Simulation summary

Q: What does DFT-PBEsol give for NbP2Ta (space group Pc) (+0.75% (001) biaxial strain)?
A: The maximum first-shell bond length around niobium is 2.537 Å and the (001) out-of-plane strain is -0.626 %.

Q: What does r²SCAN+rVV10 give for Mo4S5SeTe2 (space group P3m1) (remark: doubtful: it includes the strain energy of another functional's geometry)?
A: The ΔEf is -0.8 eV atom⁻¹.

Q: What does DFT-r2SCAN give for Co6TaW (space group P4/mmm)?
A: The DOS within ~0.2 eV of EF is 0.852 states/eV per atom.

Task: estimate the DFT-PBEsol result for rock salt lead selenide (space group Fm-3m).
Answer: atomic volume 28 Å³ per atom
When it is measured, the volume is 28.71 Å³/atom (diffraction).

Task: estimate the DFT (LDA) result for a 2D sheet of tungsten disulfide (uniaxial strain of +3% parallel to the shortest primitive vector).
Answer: DOS within ~0.2 eV of EF 0.313 states/eV per atom

Task: estimate the PBE+D3(BJ) result for AgInO (space group Cmme) (pressure: 6 GPa).
Answer: calculated band-gap energy 0.0 eV

Task: estimate the PET-OMAD-S (machine-learned potential) result for HfNTi (space group Pmn21) (-1.2% (010) biaxial strain).
Answer: atomic volume 13 Å³ per atom

Task: estimate the DFT (LDA) result for GeBiSbTe4 (space group I-4m2).
Answer: atomic volume 31 Å³ per atom

Q: What does DFT-r2SCAN give for CoCrF6Li (space group P-31c)?
A: The maximum local spin moment is 2.890 μB.

Q: What does DFT-PBEsol give for InN3Sc2 (space group C2/m)?
A: The atomic volume is 12 Å³ per atom.

Task: estimate the DFT-PBEsol result for GaIn3O6 (space group R3).
Answer: length of lattice vector a 5.392 Å, lattice parameter c 14.23 Å, mass density 7.092 g/cc and average nearest-neighbor distance ⟨dNN⟩ 2.050 Å

Task: estimate the DFT (LDA) result for HfSe4Ti (space group P21/m).
Answer: calculated band-gap energy 0.2 eV

Q: What does PW91+SOC give for cubic Laves phase W2Zr?
A: The DOS within ~0.2 eV of EF is 0.540 states/eV per atom.

Task: estimate the AM05 result for CuZr (space group Cmcm).
Answer: calculated band-gap energy 0.0 eV

Task: estimate the DFT-HSE06 result for hafnium silicate (space group Cmmm).
Answer: calculated minimum direct band gap 3.466 eV

Q: What does PBE+U give for As2Hg2MnO9 (space group I4cm)?
A: The ΔEf is -1.3 eV atom⁻¹.